| Crystal | Space group | Case | Method | Remark | Result | experiment |
|---|---|---|---|---|---|---|
| Ti2MoAl | Ama2 | - | r2SCAN+SOC | - | atomic volume 16.0 A^3/atom | - |
| Hg5CdS4Te2 | P3m1 | +3% uniaxial strain along [11-20] | GGA-PBEsol | without LO-TO splitting | highest-frequency Γ mode without LO–TO splitting 269 cm^-1 | - |
| Te | P3_121 | at 1 GPa | r²SCAN | - | compression modulus 25 GPa | Te (P3121) at ambient pressure: bulk modulus 23 GPa (298 K) |
| Sn8GeSi | I-4 | - | WC | - | DOS near EF (about ±0.2 eV) 0.040 states/eV per atom | - |
| BeS | P-3m1 | -3% biaxial strain in the (0001) plane | SevenNet-0+D3(BJ) (machine-learned potential) | - | E(ε) − E(0) 18.73 meV atom⁻¹; mean in-plane stress σ∥ (positive = tensile) -6.464 GPa | - |
| SnPbIn2Rb2 | P4mm | +5.4% shear strain between [001] and [110] | HISS | doubtful | DOS near EF (about ±0.2 eV) 0.161 states/eV per atom | - |
| Ga6NP5 | Pmm2 | - | r²SCAN | - | mass density 4.378 g/cc; mean nearest-neighbour distance 2.224 Å; lattice constant a 3.751 Å; length of lattice vector b 11.30 Å; lattice constant c 5.253 Å; mean first-shell distance at the Ga site 2.275 Å | - |
| PtAu2 | Cmcm | - | GGA-PBEsol | - | DOS near EF (about ±0.2 eV) 0.386 states/eV per atom; free-carrier plasma energy averaged over all directions 5.755 eV; direction-averaged ρλ 12.12 10⁻¹⁶ Ω m² | - |
| Zn2CuAg | P6_3/mmc | - | DFT-LDA | - | DOS near EF (about ±0.2 eV) 0.359 states/eV per atom | - |
| InIrY2 | P4/mmm | - | r²SCAN | - | ρ0 × λ (∥ c) 24.09 10⁻¹⁶ Ω m² | - |
| ordered LiMg0.5Zn0.5H3 | R3 | - | r2SCAN+D3(BJ) | - | CBM effective mass 0.42 m0 | - |
| ordered PbS0.8Te0.2 | P3m1 | - | GGA-PBEsol | - | computed direct gap Eg,dir 0.677 eV | - |
| GaZnScHf | F-43m | - | GGA-PBEsol | - | wavenumber of the lowest-lying optical phonon at the Brillouin zone centre (negative if imaginary) 149.4 cm^-1 | - |
| AuRuZrSc | P4mm | on the lattice of ScZrRuRh | HSE | - | DOS near EF (about ±0.2 eV) 0.470 states/eV per atom | - |
| GaTiSi | Cmcm | +1.6% uniaxial strain along [010] | HSE | - | atomic volume 15.0 A^3/atom | - |
| Si3CGe2 | I-4m2 | -1.2% uniaxial strain along [110] | r2SCAN+rVV10 | - | atomic volume 16.9 A^3/atom | - |
| Al2GaAs2Sb | I-4m2 | - | GGA-PBEsol | doubtful | low-frequency dielectric constant 14.1 | - |
| CuNCO | P2_1/m | - | MGGAC | - | CBM effective mass 1.27 m0 | - |
| Mo2Ta | Fd-3m | - | GGA-PBEsol | without LO-TO splitting | highest-frequency Γ mode without LO–TO splitting 370 cm^-1 | - |
| Sc2S2Te | P-3m1 | - | PET-OMat-S (machine-learned potential) | - | enthalpy of formation -1.58 eV atom⁻¹ | - |
| RuNaF6 | R-3 | - | GGA-PBEsol | doubtful: two programs disagree under PBEsol | wavenumber of the lowest-lying optical phonon at the Brillouin zone centre (negative if imaginary) 41.53 cm^-1 | - |
| InNbO4 | C2/m | on the lattice of GaNbO4 | HISS | - | computed direct gap Eg,dir 6.305 eV | - |
| Cd5SeTe4 | R3m | - | rev-vdW-DF2 | - | computed energy band gap 0.25 eV | Cd5SeTe4 (alloy, F-43m): band gap 1.43 eV (photoluminescence) |
| VHfSc2O | P4/mmm | - | GGA-PBEsol | not the ground state | polycrystalline shear wave velocity 3.143 km/s; ΘD (elastic) 411.1 K | - |